DFT results

## ordered Mg0.5Zn0.5O in C2
r²SCAN+D3(BJ) results
remark: doubtful: it includes the strain energy of another functional's geometry
heat of formation: -2.30 eV/atom

## Na2CoGeO4 in Pmn21, (100) biaxial strain, ε∥ = +2%, ε⊥ = 0
PBEsol results
calculated bandgap energy: 0.17 eV

## NiAs2O4 in P42/mbc
PBE+U results
mean atomic volume: 14.4 Å^3/atom

## B19 TiPt in Pmma
PBEsol results
crystallographic density Dx: 13.37 g/cm³
average nearest-neighbour interatomic distance: 2.723 Å
unit-cell edge length a: 4.570 Å
lattice constant b: 2.741 Å
cell length c: 4.820 Å
average Ti-site bond length (12 nearest neighbors): 2.783 Å
experiment: a = 4.55 Å (powder, X-ray diffraction, on the paper's own axes)

## zinc-blende ZnSe in F-43m
LDA results
remark: doubtful
static dielectric constant ε0: 10.2
experiment: static permittivity 9.1 (unclamped)

## CdPb3Te4 in Pm-3m, +0.8% biaxial strain in the (001) plane
r2SCAN results
remark: doubtful: the k-mesh, or the interpolation on it, may be too coarse
DOS within ~0.2 eV of EF: 0.059 states/eV per atom

## TiPt2CoSi4 in Pm, +1.5% [010] uniaxial strain
PBE results
calculated bandgap energy: 0.00 eV

## CuPt-ordered Ga0.5Al0.5As, (0001)-plane biaxial strain: +1.2%
GFN1-xTB (tight binding) results
energy relative to the unstrained structure: 2.419 meV atom⁻¹
mean in-plane stress (negative in compression): 1.400 GPa

## ordered CuIn0.5Al0.5O2 in C2/m
PBE results
ΘD (elastic): 441.8 K

## Gd2SiWO8 in I-4
SCAN results
magnetic moment: 1.17 μB per atom

## tiemannite (HgSe)
r2SCAN results
remark: without LO-TO splitting
highest phonon wavenumber at q = 0 (without LO–TO splitting): 116 cm⁻¹
experiment: highest zone-centre phonon 133 cm⁻¹ (90 K, Raman scattering)

## In2NSb in P3m1
CHGNet 0.3.0 (machine-learned potential) results
remark: doubtful: it relaxed to a cell whose proportions differ from the given one's by over 8%
lowest ω_opt(Γ) (< 0 if imaginary): 28.38 cm⁻¹

## wurtz-stannite Ag2CdGeS4
GLLB-SC results
calculated lowest direct bandgap: 1.714 eV
experiment: Ag2CdGeS4 (orthorhombic, Pna2_1, Pna21): band gap 2.32 eV

## ordered Ga0.25Al0.75As in Amm2, (100)-plane biaxial strain: -1.2%
PET-MAD-S 1.6 (machine-learned potential) results
remark: without LO-TO splitting
highest phonon wavenumber at q = 0 (without LO–TO splitting): 385 cm⁻¹

## SnMoS2Se2 in P3m1, (0001)-plane biaxial strain: -0.8%
WC results
DOS within ~0.2 eV of EF: 0.269 states/eV per atom

## geikielite (MgTiO3) in R-3
AM05 results
calculated bandgap energy: 3.51 eV
experiment: band gap 3.7 eV (298 K)

## 3C-SiC, (111)-plane biaxial strain: +1%
rSCAN results
energy relative to the unstrained structure: 3.858 meV atom⁻¹
mean in-plane stress (negative in compression): 5.964 GPa

## rock-salt YN
PBEsol results
mean atomic volume: 14.2 Å^3/atom
experiment: volume 14.65 Å³/atom (diffraction)

## InH2F in P4/mmm, +0.75% [001] uniaxial strain
LDA results
mean atomic volume: 15.0 Å^3/atom

## ordered Mg0.5Zn0.5GeO3 in C2/c
r2SCAN results
remark: doubtful
reciprocal of the direction-averaged inverse hole effective mass: 2.377 m_0

## Ba3Si6N2O12 in P-3
PBEsol results
mean atomic volume: 13.7 Å^3/atom

## NaCl-type LiI
HSE06@PBE results
calculated lowest direct bandgap: 5.238 eV
experiment: band gap 6.0 eV

## rutile-type RuO2
PBE results
DOS within ~0.2 eV of EF: 0.585 states/eV per atom
G_Hill: 97.92 GPa
Hill Young's modulus EH: 260.6 GPa
elastic stiffness c11: 292.4 GPa
elastic stiffness c12: 238.4 GPa
elastic stiffness c13: 189.6 GPa

## InGa3Sb4 in P3m1
PBE results
crystallographic density Dx: 5.322 g/cm³
average nearest-neighbour interatomic distance: 2.718 Å
unit-cell edge length a: 4.458 Å
cell length c: 29.41 Å
average Sb-site bond length (4 nearest neighbors): 2.740 Å